Q: What does r2SCAN give for LaYO3 (P-6m2) (+1.6% biaxial strain in the (0001) plane)?
A: The cell volume per atom is 21.2 Å³/atom.

Q: What does r2SCAN give for Pb₂In (I4/mmm, No. 139)?
A: The cell volume per atom is 29.7 Å³/atom.

Task: estimate the PBEsol result for Al₃In₂As₃Sb₂ (Imm2, No. 44) (under biaxial strain of +1.5% in the (001) plane, other dimensions fixed).
Answer: E(ε) − E(0) 4.775 meV per atom and direction-averaged in-plane stress σip (positive for tension) 1.823 GPa

Task: estimate the r2SCAN+rVV10 result for Sb₄S₃ (R-3m, No. 166).
Answer: cell volume per atom 26.5 Å³/atom

Q: What does HSE06 give for Cs3TaSe4 (I-42m)?
A: The calculated VBM–CBM gap is 3.15 eV.

Q: What does PBEsol+DMFT give for V₃BaO₈ (C2/m, No. 12) (biaxial ε∥ = -1%, (001) plane)?
A: The calculated VBM–CBM gap is 0.39 eV.

Q: What does r2SCAN give for PbH₃Br (Cmc2₁, No. 36) (under 7.5 GPa)?
A: The calculated VBM–CBM gap is 3.19 eV.

Q: What does HSE06 give for SiO2 (Ama2) (at 12 GPa)?
A: The cell volume per atom is 11.7 Å³/atom.
Experimentally, SiO2 (P3121) at ambient pressure has a volume of 12.58 Å³/atom (diffraction).